DFT results

crystal  space group  case  functional  remark  result  experiment
Pb3HfTi2O9  P4/mmm, No. 123  -  SevenNet-l3i5 (machine-learned potential)  without LO-TO splitting  highest Γ-point phonon frequency 702 cm-1  -
GeNi2O4  I-42m  -  AM05  -  formation energy -0.83 eV/atom  -
AgPNCl  R3m, No. 160  -  GGA-PBE  doubtful: it includes the strain energy of another functional's geometry  formation energy 0.36 eV/atom  -
CdMg2CoO4  Pm  -  r²SCAN  -  theoretical energy gap 0.23 eV  -
Ni2CuInBi  P3m1, No. 156  -  SevenNet-0 (machine-learned potential)  -  lowest optical phonon frequency at Γ (imaginary shown as negative) 58.96 cm-1  -
Ti4CN3  Pmmm  -3% biaxial strain in the (010) plane  PET-MAD-S 1.6 (machine-learned potential)  -  E(ε) − E(0) 36.51 meV atom⁻¹; ⟨σ∥⟩ (tension positive) -21.59 GPa  -
alpha-Ti  P63/mmc  -  spline MEAM (force field)  -  c44 55.00 GPa  C44 = 46.7 GPa (single crystal, 300 K)
InGaZnO4  R3m, No. 160  (0001) plane strained biaxially by -1.5%  PET-OMAD-S (machine-learned potential)  -  cell volume per atom 11.5 Å³/atom  -